Calculated properties

tetragonal VGaMgO₄ [No. 91] / r2SCAN+U / bulk modulus 193 GPa
triclinic V₂Cu₂CaO₈ [No. 2] / r2SCAN+U / bulk modulus 75 GPa
tetragonal Zn₄Pt₂Ac [No. 136] / r2SCAN meta-GGA / bulk modulus 107 GPa
orthorhombic GaMg₄Na [No. 51] / r2SCAN meta-GGA / bulk modulus 31 GPa
orthorhombic Y₃Se₄ [No. 65] / r2SCAN meta-GGA / bulk modulus 58 GPa
TmNiSi2 [Cmcm] / r2SCAN meta-GGA / bulk modulus 138 GPa
delafossite copper gallium oxide / r2SCAN+rVV10 / bulk modulus 179 GPa; vs experiment: bulk modulus 202 GPa (delafossite, powder)
monoclinic MnY₄S₇ [No. 8] / r2SCAN meta-GGA / bulk modulus 77 GPa